Crystal, Space group, Method, Remark, Volume [Å³ per atom], experiment
tetragonal Ti₄CrWGa₄, P4/m, r2SCAN, -, 15.9, -
orthorhombic CaPbSn₂S₄, Imma, PBEsol, -, 24.1, -
trigonal dialuminum triselenide (Al₂Se₃), P3m1, PET-MAD-S 1.6+D3(BJ) (machine-learned potential), -, 22.8, Al2Se3 (Cc): volume = 24.63 Å³/atom (diffraction)
tetragonal ScHfN₂, P4/mmm, r2SCAN, -, 11.4, -
Cd3ZnS4, R3m, PET-OMat-S (machine-learned potential), -, 24.6, -
Ca2PdAu, Cmmm, vdW-DF3-opt1, -, 21.8, -
Pb2HgO2Cl2, C2/m, rev-vdW-DF2, -, 22.0, -
monoclinic HfZr₂Se₃Te₃, Cm, rev-vdW-DF2, -, 27.7, -
Ag4Al3, R3m, PBEsol, -, 16.3, -
tetragonal Sc₃PtNi₂, P4/mmm, PBEsol, -, 15.9, -
monoclinic NaP₃O₈, C2/m, N12, -, 11.4, -
Cu2ZnGeS4, Fmm2, MACE-MPA-0 (machine-learned potential), -, 19.1, -
orthorhombic CoPd₅HfGe₄, Amm2, PBEsol, -, 15.1, -
hexagonal W₂MoCrC₄, P6̄2m, r2SCAN, -, 9.9, -
tetragonal NdRhSi₃, I4mm, mBEEF, -, 17.1, -
Ta2Mn3Ni, P63/mmc, r2SCAN, -, 12.8, -
orthorhombic Co₄Ni₃, Immm, r2SCAN, -, 10.6, -
trigonal CsLiTeBr₆, P312, AM05, -, 40.1, -
tetragonal TiMn₂Ga₅, I4/mmm, MACE-MPA-0 (machine-learned potential), -, 14.5, -
orthorhombic Au₂AgIn₂, Pmmn, PET-OMat-S (machine-learned potential), -, 21.9, -
Ru3PtGa4, R-3m, PBEsol, -, 13.6, -
rhombohedral MnNiSe₃, R3̄, PBEsol, -, 17.2, -
EuCuGa3, I4mm, PBEsol, not the ground state, 18.2, "volume = 19.39 Å³/atom (293 K, diffraction)"
rhombohedral Y₂CI₂, R3̄m, rev-vdW-DF2, -, 26.6, -
monoclinic Rb₂In₂SeS₃, Pm, HSE06, -, 26.2, -
tetragonal RuCuAl₃, I4mm, PET-OMat-S (machine-learned potential), -, 13.8, -
trigonal Ge₂Bi₂Se₅, P3̄m1, LDA, -, 25.1, -
MoWPt4Si6, Pm, PBEsol, -, 14.6, -
tetragonal Ti₂Ni, I4/mmm, MACE-MPA-0 (machine-learned potential), -, 14.8, Ti2Ni (Fd-3m): volume = 14.94 Å³/atom (diffraction)
monoclinic CdZn₄S₄Te, C2, Stillinger-Weber (force field), -, 22.4, -
alpha-TiAu, -, r2SCAN, -, 16.8, TiAu (Pm-3m): volume = 17.23 Å³/atom (diffraction)
monoclinic HfTiZr₈In₂, C2/m, r2SCAN, -, 22.2, -